| Compound | Symmetry | System | Functional | Remark | Result | measured |
|---|---|---|---|---|---|---|
| rhombohedral cadmium chloride CdCl2 | No. 166 | - | MACE-MPA-0+D3(BJ) (machine-learned potential) | - | heat of formation -1.29 eV/atom | formation enthalpy = -93.6 kcal/mol (CdCl2 type, 298 K) |
| rhombohedral iron nickel arsenide FeNiAs4 | No. 166 | (11-20) surface plane, thickness t = 8.2 Å | RPBE | doubtful | E_vac − EF 4.57 eV | - |
| rhombohedral lithium gadolinium selenide LiGdSe2 | No. 166 | neutral Li monovacancy (VLi), calculated in a cell of 28 atoms | GGA-PBEsol | - | mean outward NN displacement Δr around the defect 0.056 Å; maximum change in position of a host atom 0.062 Å | - |
| TiNbRu2 | P4/mmm | (110) surface, 4.3 Å film | GGA-PBE | - | surface energy σ 2.14 J m⁻² | - |
| Ba3GaN3 | P63/m | (0001) surface, 8.5 Å film | vdW-DF-C09 | - | computed band gap 0.59 eV | - |
| trigonal W3TiC2N2 | No. 156 | B substituting for C (BC) (next to 6 W), 1-in-8 replacement | GGA-PBE | doubtful: it includes the strain energy of another functional's geometry | substitution energy E_sub -0.36 eV | - |
| PbSiGe2 | Pmn21 | - | GGA-PBEsol | - | D(E) averaged from about 0.4 eV below to about 0.4 eV above EF 0.134 states/eV per atom | - |
| tetragonal Nb-Ru-Al compound NbRu2Al | No. 123 | (1 1 0) surface plane, thickness t = 4.3 Å | CHGNet 0.3.0 (machine-learned potential) | - | surface energy σ 1.29 J m⁻² | - |
| Ba2SrHf3O9 | Cmmm | - | optB88-vdW | - | computed max. energy gap near EF 3.680 eV; computed gap between the highest occupied and lowest unoccupied levels 3.680 eV | - |
| monoclinic Ge6Si | No. 12 | P substituting for Ge (PGe) (site 4 of 6), 1-in-36 replacement | GFN1-xTB (tight binding) | - | computed gap between the highest occupied and lowest unoccupied levels 0.000 eV | - |
| monoclinic ordered Sn0.1Ge0.9 | No. 8 | neutral Ge monovacancy (VGe) (site 6 of 9), calculated in a cell of 30 atoms | GGA-PBE | - | mean outward NN displacement Δr around the defect -0.339 Å; maximum change in position of a host atom 0.421 Å | - |
| trigonal ordered In0.25Al0.75N | No. 156 | (11-20) surface plane, thickness t = 8.0 Å | GGA-PBEsol | - | average distance from each atom to its closest neighbor 1.879 Å; film thickness measured between the outermost atomic centers 7.094 Å; shortest interatomic distance 1.779 Å | - |
| trigonal ordered GaP0.25As0.25Sb0.5 | No. 156 | neutral Ga antisite on the P site (GaP), 32-atom simulation cell, with respect to the elemental phases | MACE-MPA-0 (machine-learned potential) | - | E_form 1.02 eV | - |
| zinc-blende CdTe | No. 216 | - | PET-MAD-S 1.6+D3(BJ) (machine-learned potential) | - | bulk modulus B 40 GPa | bulk modulus = 42 GPa (zincblende, powder, high-pressure XRD) |
| monoclinic Cs2H4AsPO8 | No. 6 | - | B3LYP | - | computed band gap 6.15 eV | - |
| rhombohedral ordered AlP0.5As0.25Sb0.25 | No. 160 | (11-20) surface plane, thickness t = 8.0 Å | PET-OMAD-S (machine-learned potential) | - | surface energy σ 0.73 J m⁻² | - |
| orthorhombic gold copper oxide AuCuO | No. 67 | Pb substituting for Au (PbAu), 1-in-8 replacement | LDA | - | unit-cell edge length c 4.295 Å; ⟨d⟩ from the doped site to its 2 NNs 2.391 Å | - |
| cubic ZnS | - | (1 1 0) surface plane, thickness t = 5.7 Å | GGA-PBE | - | ionization potential 5.96 eV | ionisation energy = 7.5 eV ((110) face, photoemission) |
| γ-TiAl | P4/mmm | - | GGA-PBEsol | - | mean atomic volume 15.8 Å³ per atom | - |
| MoO3-II | No. 11 | 2D form, number of layers: 2 | GGA-PBEsol | - | CBM depth below vacuum 6.67 eV | MoO3 (Pnma): electron affinity = 6.4 eV |
| Ge3Si3N8 | R-3m | Ga substituting for Si, 1 in 6 | GGA-PBE | doubtful: it includes the strain energy of another functional's geometry | substitution energy E_sub 3.66 eV | - |
| Sr2SnBiP2 | P4mm | - | GGA-PBE | doubtful | D(E) averaged from about 0.2 eV below to about 0.2 eV above EF 0.325 states/eV per atom | - |
| monoclinic ordered Sn0.3Ge0.4Si0.3 | No. 8 | Al substituting for Si (AlSi) (site 2 of 3), 1-in-9 replacement | LDA | doubtful: it includes the strain energy of another functional's geometry | substitution energy E_sub 0.15 eV | - |
| trigonal lanthanum yttrium oxide LaYO3 | No. 156 | - | HSE | - | computed max. energy gap near EF 5.594 eV; computed gap between the highest occupied and lowest unoccupied levels 5.594 eV | - |
| rhombohedral yttrium aluminum oxide YAlO3 | No. 167 | (11-20) surface plane, thickness t = 10.5 Å | PBE0@PBE | - | computed direct gap Eg,dir 6.538 eV | - |
| orthorhombic Ni-Ga-Bi compound Ni2GaBi | No. 31 | (1 0 0) surface plane, thickness t = 8.1 Å | LDA | - | D(E) averaged from about 0.2 eV below to about 0.2 eV above EF 0.688 states/eV per atom | - |
| GdYN2 | P4/mmm | - | LDA | - | net magnetic moment μ 1.75 Bohr magnetons per atom | - |
| tetragonal strontium hafnium titanium oxide Sr3HfTi2O9 | No. 123 | Bi substituting for Sr (BiSr) (site 2 of 2), 1-in-6 replacement | GGA-PBE | doubtful: the moment doesn't fit the electron count, so bands are partly filled on this k-mesh | M_tot per cell 0.682 Bohr magnetons; maximum site-projected spin moment 0.151 Bohr magnetons | - |
| orthorhombic tridymite (SiO2) | C2221 | (110) surface, 13.1 Å film | PBEsol+D3(BJ) | - | CBM depth below vacuum 4.83 eV | SiO2 (amorphous): electron affinity = 0.9 eV (300 K, approximate) |
| trigonal GaAl2P2As | No. 156 | neutral Ga monovacancy (VGa), 24-atom simulation cell, with respect to the elemental phases | LDA | doubtful | E_form 3.45 eV | - |
| trigonal ordered Sc0.5Ga0.5N | No. 156 | - | PET-OMat-S (machine-learned potential) | - | heat of formation -1.05 eV/atom | - |
| orthorhombic Co-Pt-Pd compound Co2PtPd | No. 47 | - | EAM (force field) | - | bulk modulus B 222 GPa | - |